WC gives AgNiSn (P4/nmm) a N(E) within ~0.2 eV of EF of 0.594 states/eV per atom.
mBEEF predicts that wurtzite SiC has a V/N of 10 Å³/atom. Experiment gives SiC (P63mc) a volume of 10.34 Å³/atom (diffraction).